## Mg2CdO3 (magnesium cadmium oxide) (Immm, orthorhombic)
SevenNet-l3i5 (machine-learned potential) results
volume: 11.1 Å³/atom

## Rh-Cd compound Rh5Cd (P4/mmm, tetragonal), -1.2% uniaxial strain along [110]
PET-OMAD-S (machine-learned potential) results
volume: 14.2 Å³/atom

## Cs2Cd2SPo2 (C2/m, monoclinic)
r2SCAN meta-GGA results
volume: 39.9 Å³/atom

## Ba6SiGeO2 (Imm2, orthorhombic), at 2 GPa
HSE06 hybrid DFT results
volume: 29.5 Å³/atom

## RbNa2H3 (Immm)
PET-MAD-S 1.6 (machine-learned potential) results
volume: 17.9 Å³/atom

## Y2Ni2Cu (Immm)
HSE06 hybrid DFT results
volume: 18.0 Å³/atom

## B2 CoGa (Pm-3m), -1% uniaxial strain along [001]
DFT-LDA results
volume: 11.2 Å³/atom
experiment: unstrained CoGa (Pm-3m): volume 11.92 Å³/atom (diffraction)

## NaK2Br3 (I4/mmm)
PET-MAD-S 1.6 (machine-learned potential) results
volume: 32.9 Å³/atom

## Zr5Mo (C2/m)
r²SCAN+D3(BJ)-ATM results
volume: 21.6 Å³/atom

## Cu3AsSe4 (P-43m), at 1.5 GPa
HSEsol results
volume: 20.4 Å³/atom

## Cu-Ir compound CuIr3 (Cmmm, orthorhombic)
r²SCAN+SOC results
volume: 13.8 Å³/atom

## MgTlO6I (P312), at 12 GPa
r²SCAN+rVV10 results
volume: 11.1 Å³/atom

## In5NP2As2 (R3m)
r²SCAN+D3(BJ)-ATM results
volume: 24.4 Å³/atom

## SiO2 (P21, monoclinic), at 4 GPa
r2SCAN meta-GGA results
volume: 12.9 Å³/atom
experiment: SiO2 (P3121) at ambient pressure: volume 12.58 Å³/atom (diffraction)

## wurtzite GaP (P63mc, hexagonal), +1.5% biaxial strain in the (11-20) plane
BLYP results
volume: 22.5 Å³/atom
experiment: unstrained GaP (F-43m): volume 20.24 Å³/atom (diffraction)

## CaCdSi (calcium cadmium silicide) (Cmcm, orthorhombic)
AM05 results
volume: 22.3 Å³/atom

## KAlS2 (potassium aluminum sulfide) (C2, monoclinic)
WC results
volume: 29.9 Å³/atom

## Tl2In3P3S3 (Pm, monoclinic)
PET-OMat-S (machine-learned potential) results
volume: 28.5 Å³/atom

## blue gold (AuIn2)
HSE06 hybrid DFT results
volume: 23.8 Å³/atom
experiment: volume 22.91 Å³/atom (diffraction)

## Ru-Rh compound Ru3Rh (Pm-3m, cubic)
DFT (PBEsol) results
volume: 13.4 Å³/atom

## TiWTaC3 (titanium tungsten tantalum carbide) (P3m1, trigonal)
DFT (PBEsol) results
volume: 10.3 Å³/atom

## scheelite-type SrMoO4, +1.5% biaxial strain in the (100) plane
DFT (PBEsol) results
volume: 14.6 Å³/atom
experiment: unstrained SrMoO4 (I41/a): volume 14.71 Å³/atom (diffraction)

## Al2InP3 (P3m1)
DFT-LDA results
volume: 21.5 Å³/atom

## LiScC (F-43m)
SCAN results
volume: 12.4 Å³/atom

## wurtzite InN (P63mc)
CAM-B3LYP results
volume: 15.4 Å³/atom
experiment: volume 15.39 Å³/atom (diffraction)

## ordered CaSe0.8Te0.2 (Immm, orthorhombic)
DFT (PBEsol) results
volume: 26.4 Å³/atom

## ordered Cd0.2Hg0.8Te (R3m, rhombohedral)
r2SCAN meta-GGA results
volume: 35.5 Å³/atom

## AlB2As2Sb (Imm2, orthorhombic)
DFT (PBEsol) results
volume: 17.6 Å³/atom

## ZrGe (Fm-3m)
MACE-MPA-0 (machine-learned potential) results
volume: 20.4 Å³/atom

## AgAlSTe (I212121, orthorhombic)
PET-MAD-S 1.6 (machine-learned potential) results
volume: 25.6 Å³/atom

## In3GaAl2N6 (indium gallium aluminum nitride) (P3m1, trigonal)
AM05 results
volume: 13.1 Å³/atom

## CaLaAl2Si2 (calcium lanthanum aluminum silicide) (P-3m1, trigonal)
PET-OMAD-S (machine-learned potential) results
volume: 21.9 Å³/atom